InGa4AlN6 (space group Cm, No. 8); HSE06@PBE; calculated VBM–CBM gap 2.9 eV
Ni3Sn2Sb2 (space group C2/m, No. 12), -2% biaxial strain in the (100) plane; PET-OMAD-S (machine-learned potential); E_strain 5.614 meV/atom; average in-plane stress (σ_xx + σ_yy)/2 (tensile > 0) -2.704 GPa
SiO2 (space group Ima2); PBEsol; electron band mass 0.61 m_e [observed: SiO2 (amorphous): electron mass = 0.5 m_e (film, tunnelling effective mass, thermally grown thin oxide, Fowler-Nordheim tunnelling)]
TaVC2 (space group P4/mmm, No. 123); PET-OMAD-S (machine-learned potential); bulk modulus B 298 GPa
pseudobrookite magnesium dititanate, +1% biaxial strain in the (001) plane; PBE; lattice parameter a 3.791 Å; cell parameter along the b axis 9.913 Å; c lattice constant 10.05 Å; density 3.519 g cm⁻³; mean nearest-neighbour distance 1.910 Å; minimum first-shell distance around Mg 2.035 Å [observed: MgTi2O5 (Cmcm): a = 3.739, b = 9.719, c = 10.016 Å (powder XRD, on the paper's own axes); unstrained MgTi2O5 (Cmcm): density = 3.58 g/cm³]
Pb2GaVO6 (space group P4/mmm, No. 123); PBEsol (remark: doubtful); average DOS within approximately ±0.2 eV of the Fermi level 0.051 states/eV per atom
Sn2GeC (space group P3m1, No. 156); rSCAN; average DOS within approximately ±0.2 eV of the Fermi level 0.209 states/eV per atom; avg. Fermi velocity v_F 4.395 10⁵ m/s
Cr3C2N (space group P-62m, No. 189), +0.8% biaxial strain in the (0001) plane; AM05 (remark: doubtful); average DOS within approximately ±0.2 eV of the Fermi level 0.390 states/eV per atom; E_strain 2.346 meV/atom; average in-plane stress (σ_xx + σ_yy)/2 (tensile > 0) 6.062 GPa
SiSn (space group Fm-3m, No. 225); revTPSS; average DOS within approximately ±0.2 eV of the Fermi level 0.518 states/eV per atom; avg. Fermi velocity v_F 13.12 10⁵ m/s
Sr2CaGa3Sn3H3 (space group R3, No. 146), on the lattice of Sr2CaGa3Ge3H3; PBEsol (remark: doubtful); mean nearest-neighbour distance 2.090 Å
TaGaSi (space group P3212, No. 153); PET-OMat-S (machine-learned potential); E_f -0.3 eV per atom
TaCo2Al (space group P4/mmm, No. 123); PBE; E_f -0.4 eV per atom
vanadium diselenide (VSe2), 2D slab; SevenNet-l3i5 (machine-learned potential); mean 2D Young's modulus 42.92 N/m
NiOsCl6 (space group C2, No. 5); PBE+D3(BJ); density 4.339 g cm⁻³; mean nearest-neighbour distance 2.339 Å; lattice parameter a 6.007 Å; cell parameter along the b axis 10.40 Å; c lattice constant 5.988 Å; β (conventional cell) 109.2 °
LaSc (space group P4/mmm, No. 123); r²SCAN (remark: doubtful: it relaxed to a cell whose proportions differ from the given one's by over 8%); atomic volume 31 Å^3/atom
cubic potassium hexabromoselenate (space group Fm-3m, No. 225); PBE; electron band mass 0.39 m_e
GeSi3O8 (space group P2/m, No. 10); PBEsol; calculated minimum direct band gap 3.483 eV
bismuth chloride (BiCl3), 2D slab, +1.6% uniaxial strain in its plane, at right angles to a shortest lattice vector, other dimensions held; LDA (remark: doubtful); hole effective mass (harmonic mean over directions) 3.889 m_e
Ga3Al4PAs6 (space group Cm), -1% biaxial strain in the (100) plane; PET-MAD-S 1.6 (machine-learned potential); atomic volume 22 Å^3/atom
SnSi2 (space group I4/mmm); LAK (remark: doubtful: it includes the strain energy of another functional's geometry); ΔE (vs. I-4m2 phase) 590.9 meV/atom
Sb2Te3 (space group R-3m), -3% biaxial strain in the (0001) plane; r²SCAN+rVV10 (remark: without LO-TO splitting); maximum zone-center phonon frequency (no LO-TO splitting) 185 cm-1 [observed: unstrained Sb2Te3 (rhombohedral, R-3m): highest zone-centre phonon = 165 cm⁻¹ (Raman spectroscopy)]
WMo2 (space group Fmmm); SevenNet-l3i5 (machine-learned potential); atomic volume 16 Å^3/atom
B4N3As (space group P-6m2, No. 187); rev-vdW-DF2; density 2.923 g cm⁻³; mean nearest-neighbour distance 1.625 Å; lattice parameter a 2.814 Å; c lattice constant 13.27 Å; average of the 3 shortest interatomic distances from the As site 1.625 Å
SrCaFeBiO6 (space group F-43m), on the lattice of BaCaFeBiO6; PBEsol; net magnetic moment μ 0.3 μB per atom